Calculated properties

With DFT (r2SCAN), we obtain for orthorhombic ordered Cs0.25K0.75Cl (Cmmm) (ε_biax = +4.5% in the (010) plane) a computed direct band gap of 5.339 eV.
Calculations on cubic KTaO3 (-1.2% uniaxial strain parallel to [001]) with MGGAC yield a computed direct band gap of 3.403 eV. Measurements on unstrained KTaO3 (Pm-3m) find a smallest direct gap of 4.15 eV (295 K, spectroscopic ellipsometry).
Calculations on triclinic GePb2Si2C4Sn (P1) (+0.5% uniaxial strain parallel to [001]) with DD-PBE0 yield a computed direct band gap of 0.939 eV.
Calculations on monoclinic MgHg2S3 (Cc) with hybrid DFT (HSE06) yield a computed direct band gap of 1.615 eV.
Calculations on monoclinic Tl2MoO2S2 (C2/c) with hybrid DFT (HSE06) yield a computed direct band gap of 3.064 eV.
Calculations on tetragonal MgGa2GeN4 (I-42m) (with the lattice vectors of MgAl2GeN4) with DD-RSH-CAM yield a computed direct band gap of 4.337 eV.
With DD-r2SCANH, we obtain for monoclinic MgZn4Te2Se3 (Cm) a computed direct band gap of 2.658 eV.
With hybrid DFT (HSE06), we obtain for triclinic ordered ScTe0.5Se1.5 (P1) (ε_biax = -3% in the (010) plane) a computed direct band gap of 1.113 eV.
Calculations on monoclinic Sr2P2O7 (C2/m) (+2.25% shear, axes [001] and [010]) with hybrid DFT (HSE06) yield a computed direct band gap of 7.014 eV.
Calculations on trigonal KNaTeBr6 (P312) (uniaxial ε_[11-20] = +1%, ε_⊥ = 0) with hybrid DFT (HSE06) yield a computed direct band gap of 3.318 eV.
Calculations on rhombohedral Cd2Zn3Se2Te3 (R3m) with PBEsol+U yield a computed direct band gap of 0.252 eV.
Calculations on rhombohedral Na2SrSnI6 (R3) with DSH yield a computed direct band gap of 4.619 eV.
Calculations on monoclinic Mg2CdZnO4 (Cm) (+1% biaxial strain in (001), no Poisson relaxation) with r2SCAN-L yield a computed direct band gap of 1.591 eV.
Calculations on monoclinic Ag2Se3Mo3O16 (C2) with hybrid DFT (HSE06) yield a computed direct band gap of 3.658 eV.
Calculations on tetragonal SrTiN2 (P4/nmm) with RS-DDH yield a computed direct band gap of 1.629 eV. When it is measured, the band gap is 1.63 eV (polycrystal, optical absorption edge).
With vdW-DF-cx, we obtain for GaSeF (R3m) (at 6 GPa) a computed direct band gap of 2.604 eV.
With DFT (PBEsol), we obtain for orthorhombic Sc2AlN3 (Immm) (+1.2% uniaxial strain parallel to [010]) a computed direct band gap of 1.578 eV.
With DFT (LDA), we obtain for monoclinic BiSeBr (P21/m) a computed direct band gap of 1.161 eV. In experiments on BiSeBr (Pnma), the smallest direct gap is 1.54 eV (film, room-temperature photoluminescence peak).
Calculations on monoclinic N (C2/c) with HSE06+D3(BJ) yield a computed direct band gap of 9.697 eV. In the lab, N2 (Pa-3) shows an optical gap of 8.5 eV (film, 6 K, VUV absorption).
With DD-PBE0, we obtain for orthorhombic ZrGeO4 (Cmmm) (ε_biax = -3% in the (001) plane) a computed direct band gap of 3.716 eV.
Calculations on rhombohedral Ga2AlIn2Sb5 (R3m) with hybrid DFT (HSE06) yield a computed direct band gap of 0.430 eV and a hole effective mass m_h* harmonically averaged over directions of 0.087 m_0.
Calculations on ilmenite-type NaNbO3 with PBE0 yield a computed direct band gap of 6.435 eV. Experiment gives NaNbO3 (Pbcm) a smallest direct gap of 4.45 eV (295 K, spectroscopic ellipsometry).
With hybrid DFT (HSE06), we obtain for monoclinic TlNbO4 (P2/c) a computed direct band gap of 3.697 eV.
With TASK, we obtain for CsZnCuSe2 (Cmme) a computed direct band gap of 3.091 eV.
With hybrid DFT (HSE06), we obtain for orthorhombic Ca2Cd2AsS2Cl (Imm2) (with the lattice vectors of Ca2Mg2AsS2Cl) a computed direct band gap of 1.687 eV.
Calculations on orthorhombic CsTlCaBrI3 (Imm2) with HISS yield a computed direct band gap of 4.535 eV.
Calculations on B3 BeSe (ε_biax = -1.6% in the (110) plane) with DFT (LDA) yield a computed direct band gap of 4.390 eV. When unstrained BeSe (zincblende, F-43m) is measured, the smallest direct gap is 5.5 eV (direct gap at zone centre).
Calculations on triclinic Sc2AsPSe8 (P1) with vdW-DF-cx (remark: doubtful: the gap is so narrow that the bands may be crossed or inverted) yield a computed direct band gap of 0.261 eV.
Calculations on tetragonal ordered CdS0.6Te0.4 (I-4m2) (-0.75% uniaxial strain parallel to [001]) with LAK yield a computed direct band gap of 1.156 eV.
With hybrid DFT (HSE06), we obtain for orthorhombic InNbO4 (Cmmm) a computed direct band gap of 3.671 eV.
With DD-RSH-CAM, we obtain for cubic GaVO4 (Fd-3m) a computed direct band gap of 6.230 eV.
Calculations on SrTiIrGa (F-43m) with DFT (r2SCAN) yield a computed direct band gap of 1.065 eV.